{"formula": "double perovskite Ba2MnWO6", "sg": "Fm-3m", "xc": "r2SCAN+U", "site magnetic moment (max.) [μ_B]": 4.24, "saturation magnetization [T]": 0.00, "FM stabilisation energy against the most favourable competing order [meV per magnetic atom]": -8, "expt.": "ordered moment = 4.5 μB (cubic double perovskite, for Mn, 2 K, neutron powder diffraction)"}
{"formula": "Cu3Ge", "sg": "Pm-3m", "case": "(211) face", "xc": "r²SCAN", "surface energy σ [J/m2]": 1.25}
{"formula": "stannite CuZn2InS4", "sg": "I-42m", "xc": "HSE", "valence band complexity factor Nv*K* from HSE06": 2.7, "mh* in the lightest direction (HSE06) [m₀]": 0.81, "maximum effective mass of holes over all directions with the HSE06 hybrid functional [m₀]": 0.97, "minimum vertical separation between the two highest valence bands near the VBM (HSE06) [eV]": 0.00, "assured p-type complexity factor at the HSE06 level": 2.7, "assured DOS mass md* for holes from HSE06 [m₀]": 1.64}
{"formula": "TaNb6In", "sg": "Pm-3", "case": "(210) face", "xc": "r²SCAN", "work function [eV]": 3.93}
{"formula": "K3SeI", "sg": "Pnma", "xc": "r2SCAN+rVV10", "E_form [eV atom⁻¹]": -1.38}
{"formula": "Pb2TeS", "sg": "R-3m", "xc": "r2SCAN+rVV10", "ionisation energy of a hydrogen-like donor [meV]": 0.0, "aB* of a hydrogen-like donor [Å]": 897.9, "effective static dielectric constant seen by a point charge": 298.6}
{"formula": "Ti4BN2", "sg": "Cmcm", "case": "(130) face", "xc": "RPBE", "hydrogen adsorption energy calculated with the RPBE functional [eV]": -1.242}
{"formula": "RhAsSe", "sg": "P213", "case": "neutral selenium vacancy defect (v(Se))", "xc": "r²SCAN", "change in net magnetic moment per vacancy [μ_B]": 0.00}
{"formula": "Cd2ZnTe3", "sg": "Cc", "case": "Bi on Cd's site", "xc": "the study of a defect (r2SCAN+rVV10, against HSE06's band edges, with one trapped carrier's self-interaction removed)", "ΔEf of the defect at midgap under optimal growth conditions for its formation [eV]": 1.09, "defect formation energy at mid-gap on the lowest-energy site under the most favorable growth conditions [eV]": 1.09}
{"formula": "fergusonite LuNbO4", "case": "chromium substitutional on lutetium (Cr(Lu))", "xc": "the study of a defect (r2SCAN, along one configuration coordinate)", "FWHM of the defect emission band at 300 K [eV]": 0.71, "defect electron-phonon coupling strength (Huang-Rhys S)": 15.3}
{"formula": "Cd4ZnTe5", "sg": "I-4", "xc": "NEVPT2", "Co²⁺ ⁴A_2 → ⁴T_1(F) transition energy [eV]": 0.618, "Co²⁺ ⁴A_2 → ⁴T_1(P) transition energy [eV]": 2.21}
{"formula": "MnPd2Cd", "sg": "I4/mmm", "xc": "r²SCAN", "E_form [eV atom⁻¹]": -0.47}